DFT results

Crystal; Symmetry; Case; expt.; Method; Volume per atom [Å³/atom]
Mg2SiTeSe3; Cm, #8; -; -; SevenNet-0 (machine-learned potential); 28.9
Pb4As2ClBr; P2/m, #10; -; -; HSE12s; 30.1
H4SnP2F2; C2/m, #12; -; -; rVV10; 14.6
YSH; P63/mmc, #194; -; -; hybrid DFT (HSE06); 15.0
YC; Cmcm, #63; -; -; MACE-MPA-0 (machine-learned potential); 16.2
HfNbPtSe6; P3m1, #156; -; -; r²SCAN+rVV10; 23.1
Nb2C; P-3m1, #164; +1.6% biaxial strain parallel to (10-10); -; DFT (r2SCAN); 14.4
RuWP2; P63/mmc; -; -; DFT-PBEsol; 14.1
rocksalt TlBr; Fm-3m, #225; -; TlBr (Pm-3m): volume 31.52 Å³/atom (diffraction); hybrid DFT (HSE06); 38.6
Mo; R-3m, #166; -; Mo (Im-3m): volume 15.58 Å³/atom (diffraction); PET-OMAD-S (machine-learned potential); 15.6
Sc4PAsBi2; P2/m, #10; pressurized to 1 GPa; -; HSEsol+SOC; 22.0
Cs2AgTlCl5F; I4mm, #107; -; -; DFT-PBEsol; 27.1